[DFT-r2SCAN] Rb2FeAl3 (Pmma, no. 51): atomic volume = 35 Å3/atom
[r²SCAN+rVV10] MgTe (P63/mmc): atomic volume = 26 Å3/atom [experiment: MgTe (P63mc): volume = 33.00 Å³/atom (diffraction)]
[r²SCAN+U] Cu2MnTiO6 (Ibca, no. 73): atomic volume = 10 Å3/atom
[r²SCAN+U] CaCu2O3 (C2/c, no. 15): atomic volume = 12 Å3/atom
[DFT-r2SCAN] BaGeO2 (P-1, no. 2): atomic volume = 18 Å3/atom
[DFT-r2SCAN] TaCo3B2 (P21/m): atomic volume = 10 Å3/atom
[DFT-r2SCAN] Ca3Sb (Pnma): atomic volume = 35 Å3/atom
[DFT-r2SCAN] Ta4Si (P4/mcc, no. 124): atomic volume = 17 Å3/atom